Sm2CuS4 (space group I4/mmm, no. 139) by DFT (PBEsol) => formation energy per atom -1.32 eV/atom
LuInTa2O8 (space group P2, no. 3), +3% isotropic strain within the (001) plane by HSE06@PBE => computed E_g (direct) 5.424 eV
ordered In0.5Al0.5N (space group P3m1, no. 156), with the lattice vectors of InGaN2 by DFT (PBEsol) => ⟨d_NN⟩ 1.976 Å, average Al-site bond length (4 nearest neighbors) 1.982 Å
MoAl12 (space group Im-3, no. 204), uniaxial [111] strain of -3% by SevenNet-0 (machine-learned potential) => strain energy E_s 2.600 meV per atom, uniaxial stress (tension positive) -1.607 GPa
RuCoPtNi (space group Pmmm, no. 47) by PET-OMat-S (machine-learned potential) (remark: not the ground state) => bulk modulus K 209 GPa
TaNb3N4 (space group Pmm2) by DFT (PBE) => cell parameter a 2.980 Å, b-axis lattice constant 5.580 Å, c-axis length 5.161 Å, density ρ 9.979 g/cm³, ⟨d_NN⟩ 2.209 Å, shortest Nb nearest-neighbour distance 2.210 Å
Ni2In-type Mn2Sn (space group P63/mmc, no. 194) by revPBE => magnetization M 1.94 μB/atom [expt.: saturation moment per atom 0.9 μB]
LaYCuS4 (space group I4mm, no. 107), under an applied pressure of 15 GPa by DFT (PBEsol) => volume per atom 17.3 Å3/atom
YSc3InN5 (space group Cm, no. 8), under uniaxial strain of +3.6% in the [010] direction, other dimensions fixed by DFT (PBE) => hole effective mass m_h* harmonically averaged over directions 0.540 mₑ
cubic ZnS, -2.4% isotropic strain within the (001) plane by DFT (PBEsol) => volume per atom 18.8 Å3/atom [expt.: unstrained ZnS (F-43m): volume 20.51 Å³/atom (diffraction)]
LiCuZr4Sb6 (space group I-42m, no. 121), uniaxial [110] strain of -2% by DFT (PBEsol) => mean transverse normal strain 0.732 %
Fe3Ni3AsP2 (space group Pm) by DFT (PBE) => volume per atom 11.5 Å3/atom
ordered InP0.8As0.2 (space group Imm2, no. 44) by PBE0 => computed E_g 1.52 eV
ordered Cs0.5Na0.5Cl (space group R-3m, no. 166) by HSE06@PBE => computed E_g (direct) 5.857 eV
Li2MgMn3O8 (space group R-3m, no. 166), uniaxial [0001] strain of +1.2% by DFT (PBEsol) => magnetization M 0.64 μB/atom [expt.: Li2MgMn3O8 (P4332): net moment 0.643 μB/atom (roughly, at 1.8 K, by magnetisation measurements, on a polycrystal)]
CoNiO4 (space group Amm2, no. 38) by DFT-LDA => D(E) averaged from about 0.2 eV below to about 0.2 eV above E_F 0.610 states/eV per atom
CaZn2P2 (space group P-3m1) by PBE+D3 => volume per atom 18.8 Å3/atom [expt.: volume 19.31 Å³/atom (diffraction)]
CdHg3Zn2S6 (space group P3m1) by PET-MAD-S 1.6 (machine-learned potential) => bulk modulus K 61 GPa
RhCo2Pt3 (space group P4/mmm, no. 123) by DFT (PBE) => cell parameter a 2.714 Å, c-axis length 11.38 Å, density ρ 15.97 g/cm³, ⟨d_NN⟩ 2.659 Å, shortest Pt nearest-neighbour distance 2.642 Å, largest Pt–ligand distance in the first coordination shell 2.782 Å
KScHf2O6 (space group Amm2), at 10 GPa by r2SCAN meta-GGA => computed E_g (direct) 4.234 eV
VNbC2 (space group R-3m, no. 166) by DFT (PBEsol) => formation energy per atom -0.53 eV/atom
defect chalcopyrite CdAl2Te4 by DFT-LDA => computed E_g 1.62 eV
ordered Ge1.5Si1.5N4 (space group Pm, no. 6), -0.75% isotropic strain within the (100) plane by PET-MAD-S 1.6 (machine-learned potential) => strain energy E_s 1.625 meV per atom, average in-plane stress (tensile positive) -3.099 GPa
BiInSb2Te6, nanosheet, both in-plane lattice constants changed by +1.2% by PET-OMat-S (machine-learned potential) => strain energy E_s 1.891 meV per atom, mean normal membrane stress (tension positive) 0.751 N/m
WMoS3Te (space group P3m1, no. 156), -1.5% isotropic strain within the (0001) plane by r2SCAN meta-GGA => computed E_g 0.54 eV
Ge2BiSc3Te8 (space group Pm, no. 6) by HSE06 hybrid DFT => computed E_g 0.47 eV
NbNiSi (space group F-43m, no. 216), under an applied pressure of 3 GPa by DFT-LDA => lowest optical phonon frequency at Γ (imaginary shown as negative) 273.6 1/cm
ordered In0.5Ga0.5P (space group P3m1, no. 156), +3% shear, axes [11-20] and [1-100] by DFT (PBEsol) (remark: without LO-TO splitting) => highest-frequency Γ mode without LO–TO splitting 353 1/cm [expt.: unstrained In0.5Ga0.5P (alloy, F-43m): highest zone-centre phonon 372 cm⁻¹ (infrared transmission)]
AlB2-type MgB2 (space group P6/mmm, no. 191) by DFT (PBE) => cell parameter a 3.076 Å, c-axis length 3.518 Å, density ρ 2.646 g/cm³, ⟨d_NN⟩ 2.017 Å [expt.: a = 3.086, c = 3.521 Å (hexagonal), density 2.62 g/cm³ (theoretical (X-ray) density)]
NbSF2 (space group P4/mmm), -3% biaxial strain in the (001) plane by SevenNet-l3i5 (machine-learned potential) => strain energy E_s 30.84 meV per atom, average in-plane stress (tensile positive) -8.687 GPa
PtNi3Ti2Si2 (space group Pm), -1.2% uniaxial strain along [001] by DFT (PBEsol) => computed E_g 0.00 eV
L12 MnPt3 (space group Pm-3m), at 3 GPa by SevenNet-l3i5 (machine-learned potential) (remark: without LO-TO splitting) => highest-frequency Γ mode without LO–TO splitting 204 1/cm